| formula | symmetry | case | functional | remark | ω_max(Γ) [cm^-1] | experimental value |
|---|---|---|---|---|---|---|
| La2Ag4PbGa | R-3m | - | PET-MAD-S 1.6 (machine-learned potential) | without LO-TO splitting | 134 | - |
| ordered In₀.₅Ga₀.₅S | No. 123 | - | PW91 | without LO-TO splitting | 234 | - |
| Fe2 Ni5 Pt1 | No. 25 | - | EAM (force field) | without LO-TO splitting | 303 | - |
| Co2 O4 Pt1 | No. 74 | - | PET-OMat-S (machine-learned potential) | not the ground state; without LO-TO splitting | 580 | - |
| w-AlN | - | +0.8% biaxial strain in the (10-10) plane | PBE+D3(BJ) | without LO-TO splitting | 715 | AlN (F-43m): highest zone-centre phonon = 646 cm⁻¹ (film, infrared spectroscopic ellipsometry) |
| GeSiC2 | P3m1 | -1% biaxial strain in the (0001) plane | PBEsol | without LO-TO splitting | 863 | - |
| TiWO5 | Amm2 | - | PET-MAD-S 1.6 (machine-learned potential) | without LO-TO splitting | 872 | - |
| GaCoO3 | Pm-3m | - | SevenNet-l3i5 (machine-learned potential) | without LO-TO splitting | 572 | - |
| Cd1 Ge1 O3 | No. 167 | +2% biaxial strain in the (0001) plane, other dimensions held | PBEsol | without LO-TO splitting | 664 | - |
| C6 Si5 Ta1 | No. 156 | - | PET-MAD-S 1.6 (machine-learned potential) | without LO-TO splitting | 878 | - |
| C2 Si1 Ti1 | No. 160 | on the lattice of ZrSiC2 | PBEsol | without LO-TO splitting | 626 | - |
| F1 H2 Sc1 | No. 123 | - | PBEsol | without LO-TO splitting | 1493 | - |
| Au2 Ge1 La2 Pb1 | No. 156 | - | PET-MAD-S 1.6 (machine-learned potential) | without LO-TO splitting | 142 | - |
| Ag4 Ni1 Pd1 Sn2 | No. 6 | - | MACE-MPA-0 (machine-learned potential) | without LO-TO splitting | 158 | - |
| Al2 As1 N1 | No. 31 | - | PBE | without LO-TO splitting | 623 | - |
| In2GaSbAs2 | P3m1 | - | PET-OMAD-S (machine-learned potential) | without LO-TO splitting | 238 | - |
| B2 CoAl | No. 221 | +4.5% uniaxial strain along [111] | PBEsol | without LO-TO splitting | 348 | - |
| RuPdNi2Ge4 | Pm | - | PET-OMat-S (machine-learned potential) | without LO-TO splitting | 278 | - |
| Ba1 Mg1 O1 S1 | No. 63 | - | r²SCAN | without LO-TO splitting | 671 | - |
| Al2 Cu3 Pt3 | No. 166 | - | PET-OMat-S (machine-learned potential) | without LO-TO splitting | 309 | - |
| ordered In₀.₅Sc₀.₅N | No. 156 | at 6 GPa | PBE | without LO-TO splitting | 571 | - |
| C4 Pd1 Pt1 Rb4 | No. 164 | +3% biaxial strain in the (0001) plane, other dimensions held | PBEsol | without LO-TO splitting | 1813 | - |
| rock-salt AgCl | No. 225 | +0.8% biaxial strain in the (111) plane | PBE+D3(BJ) | without LO-TO splitting | 118 | unstrained AgCl (Fm-3m): highest zone-centre phonon = 119 cm⁻¹ (25 K, far-infrared reflection) |
| Sr3SnTiO7 | I4mm | - | rigid-ion Morse (force field) | without LO-TO splitting | 786 | - |